Computed values

Mo2RhNi (No. 139) was studied in DFT (LDA), where its θ_D from elastic constants equals 475.8 K.
Within HSEsol, a 2D slab of ordered ZrS1.5Se0.5 (No. 31) (1-layer-thick film) is found to have a valence band maximum below the vacuum level of 6.72 eV. Experimentally, ZrS1.5Se0.5 (alloy, P-3m1) has an ionisation energy of 6.74 eV ((001) face, photoemission threshold).
MgPb7Se7S (Cm) was studied in PET-OMAD-S (machine-learned potential), where its ΔH_f equals -0.61 eV atom⁻¹.
YbPd2Si (No. 62) was studied in DFT-r2SCAN (remark: doubtful), where its density of electronic states g(E) within roughly 0.4 eV on either side of the Fermi level equals 3.706 states/eV per atom.
Sr substituting for Ca in Ca2PtNi3 (R-3m) (1 in 8) was studied in MS-B86bl (remark: doubtful: it includes the strain energy of another functional's geometry), where its energy of substitution equals 0.67 eV.
The (110) surface of MnFe2Ni3 (No. 38) (6.1 Å thick) was studied in BLYP, where its computed band-gap energy equals 0.00 eV.
A N dopant on an O site in a sheet of H2P2ZrO6 (on 1 of 18 sublattice sites) was studied in DFT-HSE06 (remark: doubtful), where its valence band maximum below the vacuum level equals 7.00 eV.
Within DFT-HSE06, N substituting for O (4-fold site) in BaCO3 (Imm2) (1 in 18) (remark: doubtful) is found to have a computed max. energy gap near E_F of 3.471 eV.
The (11-20) surface of FeCo2Ni (No. 160) (6.2 Å thick) was studied in DFT-PBEsol, where its workfunction equals 4.48 eV.
LiHg2AlSe4 (No. 82) was studied in DFT-r2SCAN, where its lattice parameter along the a axis equals 5.905 angstrom and its lattice parameter c equals 11.91 angstrom.
A neutral Al-on-Ta antisite defect in Ta2Ru5Al3 (No. 2) (supercell size: 30 atoms, reference: pure elements) was studied in SG4 (remark: doubtful: it includes the strain energy of another functional's geometry), where its ΔE_f equals 0.15 eV.
Within DFT-HSE06, Fe substituting for Co in Li2CoSnS4 (Pc) (1 in 4) is found to have a computed max. energy gap near E_F of 2.839 eV, a computed HOMO-LUMO energy gap ΔE_HL of 2.839 eV, a net spin magnetic moment per cell of 13 Bohr magnetons and a largest local spin magnetic moment μ_spin of 3.554 Bohr magnetons. When undoped Li2CoSnS4 (monoclinic, Pc) is measured, the band gap is 2.42 eV.
Se substituting for P (site 2 of 2) in La4P3F (Cmmm) (1 in 12) was studied in r²SCAN+rVV10 (remark: doubtful: the cells may differ in a second way, such as a distortion that only some of them made, so their differences needn't come from the stated change), where its density of electronic states g(E) within roughly 0.4 eV on either side of the Fermi level equals 0.426 states/eV per atom.
A Re dopant on an Al site (4-fold site) in Ca2Al2O5 (No. 46) (on 1 of 8 sublattice sites) was studied in r²SCAN+rVV10 (remark: doubtful), where its computed max. energy gap near E_F equals 0.826 eV.
Within DFT-PBEsol, an Ag dopant on an Au site (site 1 of 2) in Sr4Au3Bi (No. 139) (on 1 of 15 sublattice sites) is found to have an energy of substitution of 0.76 eV.
Within HSEsol, the (100) surface of Mg4Sn3 (No. 71) (8.1 Å thick) is found to have a workfunction of 3.61 eV.
The (010) surface of ZnTe (No. 59) (6.6 Å thick) was studied in PBEsol+D3(BJ), where its electron affinity (EA) equals 3.68 eV. Experimentally, ZnTe (F-43m) has an electron affinity of 3.5 eV (approximate value).
A (110)-cut slab of La2Ti2O7 (around 12 Å in thickness, indices relative to the ordered structure's axes) was studied in mBEEF, where its electron affinity (EA) equals 2.12 eV.
A Pd dopant on a Pt site (site 1 of 3) in Ba2Pt4Ga3Sb (No. 21) (on 1 of 12 sublattice sites) was studied in DFT-HSE06, where its density of electronic states g(E) within roughly 0.4 eV on either side of the Fermi level equals 0.322 states/eV per atom.
Within HSE06+D3, Sc2Sb2Se3S3 (No. 6) is found to have a computed band-gap energy of 1.21 eV.
Within WC, Rh3Ga4 (No. 166) is found to have a density of electronic states g(E) within roughly 0.4 eV on either side of the Fermi level of 0.442 states/eV per atom.
Within DFT-PBEsol, an O dopant on a F site (3-fold site) in LiCaUF8 (No. 82) (x_O = 6.25%) is found to have a lattice parameter along the a axis of 5.234 angstrom, a lattice parameter c of 10.79 angstrom, a mean shortest interatomic distance from the doping site of 1.865 angstrom and a volume change per atom of -0.976 %.
The (100) surface of Ac2Cu2O5 (No. 12) (12.7 Å thick) was studied in DFT-PBEsol, where its density of electronic states g(E) within roughly 0.2 eV on either side of the Fermi level equals 0.237 states/eV per atom.
A neutral missing Se atom (site 5 of 5) in Pb4Sn2Se5Te (No. 156) (supercell size: 36 atoms, reference: pure elements) was studied in DFT-PBEsol (remark: doubtful), where its ΔE_f equals 2.02 eV.
Within DFT-HSE06, the (100) surface of LaRhGa3 (No. 107) (6.4 Å thick) (remark: doubtful: it includes the strain energy of another functional's geometry) is found to have a γ_surf of 1.22 J/m2.
Within DFT-PBEsol, ordered K0.5Na0.5C (No. 62) (remark: without LO-TO splitting) is found to have a highest Γ-point phonon frequency of 1854 1/cm.
Hf4ZrS6Se4 (P3m1) was studied in HSE06+D3(BJ), where its computed max. energy gap near E_F equals 1.258 eV and its computed HOMO-LUMO energy gap ΔE_HL equals 1.258 eV.
A neutral P-on-Ga antisite defect (site 4 of 5) in Ga5Al2P7 (No. 160) (cell size N_atoms = 42) was studied in r²SCAN+D4, where its computed max. energy gap near E_F equals 0.791 eV and its computed HOMO-LUMO energy gap ΔE_HL equals 0.286 eV.
A Si dopant on a B site (next to 4 N) in B5N3P2 (No. 44) (on 1 of 35 sublattice sites) was studied in DFT-r2SCAN, where its energy of substitution equals 1.65 eV.
Within DFT-r2SCAN, the (100) surface of CoNiGe (No. 26) (9.4 Å thick) is found to have a net spin moment of 0.51 Bohr magnetons per atom.
Within DFT-r2SCAN, a neutral O vacancy (site 4 of 4) in Pb2HfTiO6 (Cm) (30-atom cell, from the pure elements) is found to have a ΔE_f of 5.48 eV.
TaAs (Cmcm) was studied in DFT-r2SCAN, where its ΔH_f equals -0.54 eV atom⁻¹.